GaIn2Lu2N5 (R-3m, rhombohedral) was studied in optB88-vdW, where its volume equals 12.7 Å3/atom.
Within r2SCAN, SrCa3Cl4Br4 (Cm) is found to have a volume of 29.5 Å3/atom.
Within PET-OMat-S (machine-learned potential), Ga6CdZn2Hf3 (C2/m, monoclinic) is found to have a volume of 17.3 Å3/atom.
Cu2Pt3 (R-3m, rhombohedral) (at 12 GPa) was studied in MEAM (force field), where its volume equals 13.4 Å3/atom.
Within mBEEF, CuNiIrBa (R3m, rhombohedral) ((0001) in-plane biaxial strain of -0.8%) is found to have a volume of 20.5 Å3/atom.
AuLiTe (P6_3mc, hexagonal) was studied in PBEsol, where its volume equals 21.7 Å3/atom.
Al2GaN3 (P4/nmm, tetragonal) ((110) in-plane biaxial strain of -1.2%) was studied in r2SCAN, where its volume equals 8.5 Å3/atom.
Within PBEsol, Zn3MgCd2Te6 (P1, triclinic) is found to have a volume of 30.8 Å3/atom.
Within PBEsol, RuBe2 (P6_3/mmc, hexagonal) is found to have a volume of 9.4 Å3/atom.
In the lab, CdAl2Se4 (I-4) shows a volume of 25.20 Å³/atom (diffraction). cadmium aluminum selenide (Cccm, orthorhombic) was studied in MACE-MPA-0 (machine-learned potential), where its volume equals 25.0 Å3/atom.
Within AM05, Lu2NSeF (C2/m, monoclinic) is found to have a volume of 17.2 Å3/atom.
Within PBEsol, Sn4Ag2Pd (R-3m, rhombohedral) is found to have a volume of 22.6 Å3/atom.
SnSc4S7 (P-3m1) was studied in rVV10, where its volume equals 22.3 Å3/atom.
Within HSE06, RhZr2Ge (P2_1/m, monoclinic) is found to have a volume of 18.7 Å3/atom.
Within PET-OMat-S (machine-learned potential), Cd4Zn2Se5Te (P3m1) (at 0.5 GPa) is found to have a volume of 28.5 Å3/atom.
PbSi4C (Imm2, orthorhombic) (-2.4% [010] uniaxial strain) was studied in optB88-vdW, where its volume equals 19.9 Å3/atom.
Sn2Si2CGe3 (Amm2) (-3% uniaxial strain along [001]) was studied in PBEsol, where its volume equals 21.1 Å3/atom.
Within PET-OMat-S (machine-learned potential), W5TaN6 (P3m1) is found to have a volume of 12.1 Å3/atom.
Within Stillinger-Weber (force field), Zn3CdSe3Te (P3m1, trigonal) (+0.75% [11-20] uniaxial strain) is found to have a volume of 25.3 Å3/atom.
Experiment gives unstrained MgO (Fm-3m) a volume of 9.34 Å³/atom (diffraction). Within vdW-DF-cx, magnesium monoxide (Fm-3m, cubic) ((110) in-plane biaxial strain of +2.4%) is found to have a volume of 10.1 Å3/atom.
Be4Te3O (P-43m) was studied in SCAN+rVV10, where its volume equals 17.5 Å3/atom.
Within HSE06, Ti2N2S (I4/mmm) is found to have a volume of 16.4 Å3/atom.
Al2Ga2InSb5 (Imm2, orthorhombic) was studied in LDA, where its volume equals 29.0 Å3/atom.
ZnPdPtZr (F-43m, cubic) was studied in r2SCAN, where its volume equals 16.4 Å3/atom.
SnGaAu2Sr (Imm2, orthorhombic) was studied in HSE03, where its volume equals 23.4 Å3/atom.
Within MACE-MPA-0 (machine-learned potential), NiPd2Sc3 (P4/mmm, tetragonal) (-1% [110] uniaxial strain) is found to have a volume of 17.3 Å3/atom.
Within LDA, Sc4PAsBi2 (P2/m, monoclinic) (at 0.5 GPa) is found to have a volume of 21.5 Å3/atom.
B2NP (Pmc2_1, orthorhombic) ((100) in-plane biaxial strain of -1.2%) was studied in PBEsol, where its volume equals 8.4 Å3/atom.
Ru5IrNi3 (P31m) was studied in PBEsol, where its volume equals 12.6 Å3/atom.
ZnYPO (R-3m, rhombohedral) was studied in rMS-RPBEl, where its volume equals 16.7 Å3/atom.
AgAl2BaGe (I4mm, tetragonal) was studied in PET-MAD-S 1.6 (machine-learned potential), where its volume equals 22.7 Å3/atom.
AlPGeS (P3m1, trigonal) was studied in PET-OMat-S+D3(BJ) (machine-learned potential), where its volume equals 21.0 Å3/atom.